Calculated properties

[DFT-PBEsol] Y2RuNi (P4/mmm, #123), point defect Ta_{Y}, 1 in 16: ΔE_sub = 0.13 eV
[MS-B86bl] Sc2BiO2 (I4/mmm, #139): D(E) averaged from about 0.2 eV below to about 0.2 eV above EF = 0.109 states/eV per atom
[SCAN+rVV10] BaAuBiSe3 (P21/m), (010) surface, 8.5 Å film (remark: doubtful: it includes the strain energy of another functional's geometry): specific surface energy = 0.32 J/m^2
[optB86b-vdW] CaMgTi2O6 (R3, #146), point defect V_{O}^0 (4-fold site), 40-atom cell, from the pure elements (remark: doubtful: it includes the strain energy of another functional's geometry): ΔEf = 5.96 eV
[DFT-r2SCAN] BaAu2SnSb (I-4m2), neutral Sb-on-Sn antisite, 25-atom cell, from the pure elements: ΔEf = 0.07 eV
[PET-OMAD-S (machine-learned potential)] Ca2RuZn6 (0001) surface (P-3m1, #164), 11.6 Å film: specific surface energy = 0.85 J/m^2
[DFT-HSE06] LaRhNiGa2 (100) surface (P4/nmm, #129), 8.5 Å film: E_vac − EF = 3.78 eV
[DFT-r2SCAN] LaNiSiN (100) surface (P4/nmm, #129), 7.6 Å film: D(E) averaged from about 0.2 eV below to about 0.2 eV above EF = 0.538 states/eV per atom
[DFT-PBEsol] Ru4Pt3 (110) surface (I4/mmm, #139), 7.6 Å film: D(E) averaged from about 0.2 eV below to about 0.2 eV above EF = 1.185 states/eV per atom
[DFT (LDA)] HgNO3I (Pnma, #62), two-dimensional crystal, 1 layer: calculated smallest valence-to-conduction band gap at the same k-point = 2.344 eV
[HSE06+D3(BJ)] Cu2HfSe3 (P21/m, #11), point defect Cu_{Hf}^0, 24-atom cell, from the pure elements (remark: doubtful: it includes the strain energy of another functional's geometry): ΔEf = 5.52 eV
[DFT-r2SCAN] Nb4ZnC2P (P-6m2, #187), point defect Nb_{Zn}^0, 32-atom cell: average outward displacement of the defect's nearest neighbors = 0.002 Å, max. displacement of host atoms = 0.062 Å
[PET-OMat-S+D3(BJ) (machine-learned potential)] Bi5SbS4Te5 (Cm, #8), two-dimensional crystal, 1 layer: formation energy = -0.21 eV atom⁻¹
[DFT-PBEsol] NaTlO2 (101) surface (I41/amd, #141), 12.8 Å film: electron affinity (EA) = 3.82 eV
[OFR2] SrMg2AuGa (I4mm, #107), point defect Au_{Ga}^0, 25-atom cell: D(E) averaged from about 0.4 eV below to about 0.4 eV above EF = 0.536 states/eV per atom
[HSEsol] TlSbO4 (010) surface (Cmmm, #65), 10.8 Å film: ionisation energy = 8.43 eV
[SCAN] Ni3AlZn2Ga (C2/m, #12): D(E) averaged from about 0.4 eV below to about 0.4 eV above EF = 0.463 states/eV per atom
[PBEsol+D3(BJ)] β-cristobalite-type GeO2 (I-42d, #122): average volume per atom = 15.5 Å3/atom; vs expt.: GeO2 (P42/mnm): volume = 9.26 Å³/atom (diffraction)
[optB88-vdW] CaIn5O8 (F-43m), Zn substituting for In (4-fold site), 1 in 20 (remark: doubtful: the k-mesh, or the interpolation on it, may be too coarse): D(E) averaged from about 0.4 eV below to about 0.4 eV above EF = 0.082 states/eV per atom
[DFT-PBEsol] Fe3C-type Pt3Si (100) surface, 8.3 Å film: D(E) averaged from about 0.2 eV below to about 0.2 eV above EF = 0.512 states/eV per atom
[DFT-r2SCAN] MgRu2Al3, slab cut parallel to the (110) plane, about 9 Å thick (on the ordered crystal's own axes), with In for the outermost Al: E_vac − EF = 4.30 eV
[MACE-MPA-0 (machine-learned potential)] Cu2Ni2Zn4SiGe (P2/m, #10): G_VRH = 45.77 GPa, E_VRH = 120.8 GPa, highest Gamma-point phonon wavenumber of the calculated cell = 330.8 cm⁻¹, energy of mixing ΔE_mix (reference states: CuNiZn2Ge and CuNiZn2Si, both in space group P2/m) = -3.837 meV per atom, ν_VRH = 0.319, polycrystalline longitudinal sound velocity = 4.927 km/s
[DFT-PBEsol] LaRh2P2 (P3221): D(E) averaged from about 0.4 eV below to about 0.4 eV above EF = 0.584 states/eV per atom
[MACE-MPA-0 (machine-learned potential)] Pb2HgO2Cl2 (C2/m, #12): average volume per atom = 22.9 Å3/atom
[DFT-HSE06] Ba2Ir2BGe2 (C2/m), (010) surface, 4.3 Å film: calculated band gap = 0.00 eV
[OFR2] RuNiAl12 (Amm2, #38), point defect Ni_{i}^0, 28-atom cell, from the pure elements (remark: doubtful: it includes the strain energy of another functional's geometry): ΔEf = -0.82 eV
[DFT-PBEsol] La2Pd6Sn (P-3m1): D(E) averaged from about 0.2 eV below to about 0.2 eV above EF = 0.540 states/eV per atom, G_VRH = 26.09 GPa, E_VRH = 72.83 GPa, elastic tensor component C11 = 178.4 GPa, elastic tensor component C12 = 93.55 GPa, elastic tensor component C13 = 90.27 GPa
[r2SCAN+D3(BJ)] RbBrF2 (11-20) surface (R-3m, #166), 6.8 Å film: electron affinity (EA) = 2.80 eV
[r2SCAN+rVV10] ScMo3Fe8 (P3m1, #156), point defect V_{Mo}^0 (next to 12 Fe and 4 Mo), 36-atom cell (remark: doubtful): D(E) averaged from about 0.4 eV below to about 0.4 eV above EF = 0.807 states/eV per atom, spin polarisation of the electronic states near the Fermi level = 10.30 %, total magnetization of the cell = 51.86 μB, maximum site-projected spin moment = 2.621 μB
[DFT-PBEsol] MoRh2 (001) surface (Pnma, #62), 8.2 Å film: calculated band gap = 0.00 eV; vs expt.: bulk MoRh2 (ε, hexagonal, P63/mmc): band gap = 0 eV (a metal, no gap)
[DFT-r2SCAN] WN (P63mc), V substituting for W (site 2 of 2), 1 in 16: lattice parameter a = 5.714 Å, cell length c = 5.726 Å, average bond length at the dopant site (6 nearest neighbors) = 2.145 Å, change in average atomic volume = -0.841 %
[DFT-r2SCAN] TiCo2Al (100) surface (Imm2, #44), 4.6 Å film (remark: doubtful: it includes the strain energy of another functional's geometry): specific surface energy = 2.36 J/m^2